First-principles data

* K3NiF6 in I4/mmm: r2SCAN+U (remark: the magnetic order is undecided) maximum magnetic moment on an individual atom 0.89 Bohr magnetons, spontaneous magnetization 0.07 T, magnetic energy difference ΔE = E_other − E_FM (lowest-energy other order) 0.0 meV per magnetic atom
* CsMn2NS in I4mm, #107: r2SCAN+rVV10 maximum magnetic moment on an individual atom 3.50 Bohr magnetons, spontaneous magnetization 0.00 T, magnetic energy difference ΔE = E_other − E_FM (lowest-energy other order) -552 meV per magnetic atom
* cobalt(III) phosphate in P3121, #152: DFT-r2SCAN maximum magnetic moment on an individual atom 2.84 Bohr magnetons, spontaneous magnetization 0.00 T, magnetic energy difference ΔE = E_other − E_FM (lowest-energy other order) -13 meV per magnetic atom; vs experimental value: CoPO4 (Pnma): ordered moment = 3.1 μB (for Co, neutron powder diffraction)
* copper metavanadate in P4/mmm, #123: DFT-r2SCAN (remark: the magnetic order is undecided) maximum magnetic moment on an individual atom 0.67 Bohr magnetons, spontaneous magnetization 0.05 T, magnetic energy difference ΔE = E_other − E_FM (lowest-energy other order) 0.2 meV per magnetic atom; vs experimental value: CuV2O6 (triclinic, P-1): ordered moment = 0.7 μB (for Cu, 0 K, powder neutron diffraction with NMR extrapolation)
* manganese sesquioxide in P21/c, #14: DFT-r2SCAN maximum magnetic moment on an individual atom 3.20 Bohr magnetons, spontaneous magnetization 0.00 T, magnetic energy difference ΔE = E_other − E_FM (lowest-energy other order) -28 meV per magnetic atom; vs experimental value: Mn2O3 (Pbca): ordered moment = 4.2 μB (for Mn, 2 K, neutron powder diffraction)
* K2NiI6 in Fm-3m, #225: r2SCAN+rVV10 maximum magnetic moment on an individual atom 0.54 Bohr magnetons, spontaneous magnetization 0.01 T, abs((N_↑ − N_↓)/(N_↑ + N_↓)) at E_F 34 %
* Fe2HfN3 in R3m: DFT-r2SCAN maximum magnetic moment on an individual atom 3.33 Bohr magnetons, spontaneous magnetization 0.00 T, magnetic energy difference ΔE = E_other − E_FM (lowest-energy other order) -355 meV per magnetic atom
* FeVF6 in R-3, #148: DFT-r2SCAN maximum magnetic moment on an individual atom 4.05 Bohr magnetons, spontaneous magnetization 0.81 T
* Na3EuCl6 in R-3, #148: DFT-r2SCAN (remark: the magnetic order is undecided) maximum magnetic moment on an individual atom 6.14 Bohr magnetons, spontaneous magnetization 0.26 T, magnetic energy difference ΔE = E_other − E_FM (lowest-energy other order) 0.0 meV per magnetic atom
* TiCl2F in P42/mmc, #131: r2SCAN+U (remark: the magnetic order is undecided) maximum magnetic moment on an individual atom 0.68 Bohr magnetons, spontaneous magnetization 0.13 T, magnetic energy difference ΔE = E_other − E_FM (lowest-energy other order) 0.0 meV per magnetic atom
* Ti5FeSb2 in I4/mcm, #140: DFT-r2SCAN maximum magnetic moment on an individual atom 2.29 Bohr magnetons, spontaneous magnetization 0.21 T, abs((N_↑ − N_↓)/(N_↑ + N_↓)) at E_F 17 %
* LiZnMn2S4 in Pc, #7: DFT-r2SCAN maximum magnetic moment on an individual atom 3.99 Bohr magnetons, spontaneous magnetization 0.64 T, abs((N_↑ − N_↓)/(N_↑ + N_↓)) at E_F 100 %, magnetic energy difference ΔE = E_other − E_FM (lowest-energy other order) 13 meV per magnetic atom
* Li5Fe3O8 in Cmm2, #35: r2SCAN+U (remark: the magnetic order is undecided) maximum magnetic moment on an individual atom 3.71 Bohr magnetons, spontaneous magnetization 0.00 T, magnetic energy difference ΔE = E_other − E_FM (lowest-energy other order) -178 meV per magnetic atom
* iron diselenide in Cmce, #64: DFT-r2SCAN maximum magnetic moment on an individual atom 3.14 Bohr magnetons, spontaneous magnetization 0.00 T, magnetic energy difference ΔE = E_other − E_FM (lowest-energy other order) -406.3 meV per magnetic atom
* Zr3AlO in Pm-3m, #221: DFT-r2SCAN (remark: the magnetic order is undecided) maximum magnetic moment on an individual atom 0.09 Bohr magnetons, spontaneous magnetization 0.10 T, abs((N_↑ − N_↓)/(N_↑ + N_↓)) at E_F 5 %, magnetic energy difference ΔE = E_other − E_FM (lowest-energy other order) 1 meV per magnetic atom
* NaMnSb in P4/nmm, #129: r2SCAN+rVV10 maximum magnetic moment on an individual atom 4.14 Bohr magnetons, spontaneous magnetization 0.00 T, magnetic energy difference ΔE = E_other − E_FM (lowest-energy other order) -338 meV per magnetic atom; vs experimental value: ordered moment = 4.08 μB (PbFCl type, for Mn, extrapolated to 0 K)
* Ba2EuSbO6 in Fm-3m: DFT-r2SCAN maximum magnetic moment on an individual atom 5.90 Bohr magnetons, spontaneous magnetization 0.45 T, magnetic energy difference ΔE = E_other − E_FM (lowest-energy other order) 4 meV per magnetic atom
* TaNiGa in Cmcm, #63: r2SCAN+rVV10 (remark: the magnetic order is undecided) maximum magnetic moment on an individual atom 0.44 Bohr magnetons, spontaneous magnetization 0.24 T, abs((N_↑ − N_↓)/(N_↑ + N_↓)) at E_F 28 %, magnetic energy difference ΔE = E_other − E_FM (lowest-energy other order) 4 meV per magnetic atom
* Li2FeAlO4 in P2/m: r2SCAN+U maximum magnetic moment on an individual atom 3.98 Bohr magnetons, spontaneous magnetization 0.00 T, magnetic energy difference ΔE = E_other − E_FM (lowest-energy other order) -11 meV per magnetic atom
* LaCoGe in P4/nmm, #129: DFT-r2SCAN maximum magnetic moment on an individual atom 1.48 Bohr magnetons, spontaneous magnetization 0.00 T, abs((N_↑ − N_↓)/(N_↑ + N_↓)) at E_F 0.0 %
* Pu3Ga4Al5 in P4/mmm, #123: DFT-r2SCAN maximum magnetic moment on an individual atom 4.99 Bohr magnetons, spontaneous magnetization 0.00 T, abs((N_↑ − N_↓)/(N_↑ + N_↓)) at E_F 0.0 %, magnetic energy difference ΔE = E_other − E_FM (lowest-energy other order) -205.9 meV per magnetic atom
* LiMnVI6 in P312, #149: r2SCAN+U+rVV10 (remark: the magnetic order is undecided) maximum magnetic moment on an individual atom 4.61 Bohr magnetons, spontaneous magnetization 0.27 T, magnetic energy difference ΔE = E_other − E_FM (lowest-energy other order) 0.0 meV per magnetic atom
* U11N9 in C2/m, #12: DFT-r2SCAN maximum magnetic moment on an individual atom 1.57 Bohr magnetons, spontaneous magnetization 0.00 T, abs((N_↑ − N_↓)/(N_↑ + N_↓)) at E_F 0.0 %, magnetic energy difference ΔE = E_other − E_FM (lowest-energy other order) -7 meV per magnetic atom
* KNiF4 in P-62m: r2SCAN+U maximum magnetic moment on an individual atom 0.93 Bohr magnetons, spontaneous magnetization 0.00 T, magnetic energy difference ΔE = E_other − E_FM (lowest-energy other order) -63 meV per magnetic atom